First-principles data

GFN1-xTB (tight binding) predicts that tetragonal ordered Ge₀.₁Si₀.₉ (I-4) (biaxially strained by -2.4% in the (001) plane) has an average volume per atom of 21.7 Å3/atom. PET-MAD-S 1.6+D3(BJ) (machine-learned potential) gives rhombohedral ScCuF₄ (R-3m) an average volume per atom of 11.5 Å3/atom. DFT (PBEsol) gives C15 ZrMo₂ (Fd-3m) (+0.8% axial strain in the [110] direction) an average volume per atom of 17.9 Å3/atom. Experiment gives unstrained ZrMo2 (Fd-3m) a volume of 18.36 Å³/atom (diffraction). optB88-vdW gives trigonal In₂AlNP₂ (P3m1) (at 4.5 gigapascals) an average volume per atom of 20.1 Å3/atom. rigid-ion Morse (force field) gives Ruddlesden-Popper Sr₃Fe₂O₆ (I4/mmm) (biaxially strained by -1.2% in the (110) plane) an average volume per atom of 13.7 Å3/atom. DFT (r2SCAN) gives InP an average volume per atom of 25.7 Å3/atom. Measurements on it find a volume of 25.03 Å³/atom (diffraction). DFT (PBEsol) predicts that tetragonal perovskite BaTiO₃ (+2% axial strain in the [100] direction) has an average volume per atom of 12.7 Å3/atom. Experiment gives unstrained BaTiO3 (P4mm) a volume of 12.81 Å³/atom (298 K, diffraction). DFT (LDA) predicts that Pb2CaI6 (P3m1) (+1.5% biaxial strain in the (0001) plane) has an average volume per atom of 39.3 Å3/atom. PET-MAD-S 1.6 (machine-learned potential) predicts that PbSi4C5 (R3m) (-1.2% biaxial strain in the (0001) plane) has an average volume per atom of 11.6 Å3/atom. DFT (PBEsol) predicts that Pb3Ge2Se5 (R-3m) (at 1 GPa) has an average volume per atom of 25.0 Å3/atom. DFT (LDA) predicts that trigonal CoZnO₂ (P3m1) (biaxially strained by -3% in the (0001) plane) (remark: not the ground state) has an average volume per atom of 10.7 Å3/atom. PW91 predicts that tetragonal CaMnBi₂ (P4/nmm) has an average volume per atom of 28.1 Å3/atom. Experiment gives it a volume of 28.05 Å³/atom (diffraction). DFT (r2SCAN) predicts that rhombohedral Li₆WO₆ (R-3) has an average volume per atom of 9.8 Å3/atom. Stillinger-Weber (force field) gives orthorhombic ordered Cd₀.₅Zn₀.₅Se (Pmc2₁) an average volume per atom of 25.1 Å3/atom. DFT (PBEsol) predicts that tetragonal HfMoO₅ (I4mm) (at 5 gigapascals) has an average volume per atom of 18.3 Å3/atom. DFT (PBE) predicts that monoclinic La₂FeAlO₆ (C2/m) has an average volume per atom of 11.9 Å3/atom. PET-MAD-S 1.6 (machine-learned potential) gives rhombohedral Nb₄VC₅ (R-3m) (at 4 gigapascals) an average volume per atom of 10.7 Å3/atom. DFT (r2SCAN) predicts that HgZn3S4 (Pm) has an average volume per atom of 21.0 Å3/atom. optB88-vdW predicts that hexagonal ordered In₀.₅Ga₀.₅Se₀.₅Te₀.₅ (P-6m2) (at 2 gigapascals) has an average volume per atom of 29.5 Å3/atom. DFT (PBE) gives monoclinic Co₆HfZr₂Si₆ (C2/m) an average volume per atom of 13.5 Å3/atom. DFT (r2SCAN) predicts that tetragonal La₂Mn₂O₃Se₂ (I4/mmm) (-1% axial strain in the [100] direction) has an average volume per atom of 17.9 Å3/atom. DFT (PBE) gives tetragonal Ag₂ZnPbS₄ (I-42m) an average volume per atom of 24.4 Å3/atom. PET-OMat-S (machine-learned potential) gives tetragonal ordered ZnS₀.₅Se₀.₅ (P-4m2) (biaxially strained by +3% in the (001) plane) an average volume per atom of 22.4 Å3/atom. DFT (LDA) gives trigonal Ga₂AlN₃ (P3m1) (+2.4% axial strain in the [0001] direction) an average volume per atom of 11.1 Å3/atom.